First-principles data

Calculations on Al₄P₂AsSb in Pmm2, no. 25 (biaxially strained by -3% in the (010) plane, cell otherwise fixed) with PET-OMat-S (machine-learned potential) yield a strain energy of 22.93 meV/atom and an average in-plane normal stress (+ tensile, − compressive) of -5.492 GPa.

With GGA-PBEsol, we obtain for Rh₂Ni₃Al₁₀ in P4/mmm, no. 123 (under biaxial strain of +3% in the (001) plane) a DOS near EF (about ±0.4 eV) of 0.406 states/eV per atom, a strain energy of 19.48 meV/atom and an average in-plane normal stress (+ tensile, − compressive) of 6.523 GPa.

With GGA-PBEsol, we obtain for YSc2InN4 in P2/m (+2.25% biaxial strain in the (001) plane) a cell volume per atom of 13 Å³ per atom.

Calculations on PtRu₂Ni in P6̄m2, no. 187 with PET-OMat-S (machine-learned potential) yield a bulk elastic modulus of 263 GPa.

Calculations on RhCoPt₂ in C2/m, no. 12 (ε_[001] = -2%, uniaxial) with GGA-PBEsol yield a cell volume per atom of 14 Å³ per atom.

Calculations on cubic NbC (under biaxial strain of -0.8% in the (001) plane) with PET-OMat-S (machine-learned potential) yield a strain energy of 3.010 meV/atom and an average in-plane normal stress (+ tensile, − compressive) of -5.431 GPa.

Calculations on Hf₂S in P6₃/mmc, no. 194 (under biaxial strain of -0.8% in the (0001) plane) with GGA-PBEsol yield a cell volume per atom of 19 Å³ per atom.

Calculations on NbMo₂TaS₈ in P6̄m2, no. 187 (P = 2 GPa) with r²SCAN+D3(BJ) yield a volumetric change of -3.602 %.

Measurements on unstrained ZnSe (F-43m) find a static permittivity of 9.1 (clamped). Calculations on zinc-blende ZnSe (under biaxial strain of -1% in the (001) plane) with GGA-PBEsol (remark: doubtful) yield a static dielectric constant of 10.

Calculations on K2TaNbO6 in P4/mmm (+1.5% uniaxial strain along [100]) with DFT-LDA yield a cell volume per atom of 12 Å³ per atom.

Experiment gives NaTaO3 (Pm-3m) at ambient pressure a volume of 12.15 Å³/atom (diffraction). With MACE-MPA-0 (machine-learned potential), we obtain for cubic NaTaO₃ in Pm3̄m, no. 221 (P = 4 GPa) a cell volume per atom of 12 Å³ per atom.

With r²SCAN, we obtain for Pb₂LaTaO₆ in P4/mmm, no. 123 a ρ of 8.509 g/cm3, a mean nearest-neighbour distance of 2.246 Å, a lattice parameter along the a axis of 4.332 Å, a cell parameter along the c axis of 8.632 Å and a mean bond length between the La site and its 6 nearest neighbours of 2.249 Å.

When Si2N2O (Cmc21) is measured, the formation enthalpy is -887.5 kJ/mol (sinoite, 298.15 K). With WC, we obtain for sinoite (Si₂N₂O) (remark: doubtful: it includes the strain energy of another functional's geometry) an E_form of -1.7 eV per atom.

With GGA-PBE, we obtain for NaSc₂AuO₄ in C2/m, no. 12 a cell volume per atom of 14 Å³ per atom.

In experiments on unstrained BeO (P63mc), the band gap is 10.6 eV. With HSE06@PBE, we obtain for wurtzite BeO in P6₃mc, no. 186 (under biaxial strain of -1% in the (0001) plane) a computed direct gap Eg,dir of 9.681 eV.

As measured, ZnS (phase not stated) at ambient pressure has a band gap of 3.7 eV (0 K). Calculations on 15R-ZnS (P = 3 GPa) with HSE yield a computed band gap Eg of 3.7 eV.

Calculations on BaSrHfTiO₆ in F4̄3m, no. 216 with GGA-PBE (remark: doubtful: it includes the strain energy of another functional's geometry) yield an E_form of -3.2 eV per atom.

With DFT-LDA, we obtain for ordered Ga₀.₅Al₀.₅ in P3̄m1, no. 164 (under biaxial strain of +2.4% in the (0001) plane) a computed band gap Eg of 0.0 eV.

Calculations on Hf₂N in P4₂/mnm, no. 136 (under biaxial strain of +1.2% in the (110) plane) with GGA-PBEsol yield an out-of-plane strain normal to (110) of -0.685 %.

Calculations on In₂AlN₃ in Cmc2₁, no. 36 (under biaxial strain of +2.25% in the (100) plane) with SevenNet-0 (machine-learned potential) yield a cell volume per atom of 14 Å³ per atom.

With GGA-PBE, we obtain for Ga₄PAs₂Sb in Amm2, no. 38 (+2% axial strain along [010] at fixed cross-section) a strain energy of 3.196 meV/atom and an axial stress under uniaxial loading (tensile positive) of 2.197 GPa.

With GGA-PBEsol, we obtain for ordered Ge₀.₅Si₀.₅O₂ in C222₁, no. 20 (shear strain of +2.4% between the [010] and [100] directions) a mh* (harmonic average over directions) of 2.671 m_0, a strain energy of 0.632 meV/atom and a shear component of the stress tensor of 0.650 GPa.

Calculations on M'-type LuTaO₄ (ε_[010] = -1%, uniaxial) with GGA-PBEsol yield a mh* (harmonic average over directions) of 1.807 m_0, a strain energy of 0.617 meV/atom and an axial stress under uniaxial loading (tensile positive) of -1.418 GPa.

Calculations on Na₂AgF₄ in Cmmm, no. 65 with GGA-PBEsol (remark: doubtful: the average over energy may be far from the value at the Fermi level itself, and can even change the other way) yield a DOS near EF (about ±0.2 eV) of 0.760 states/eV per atom.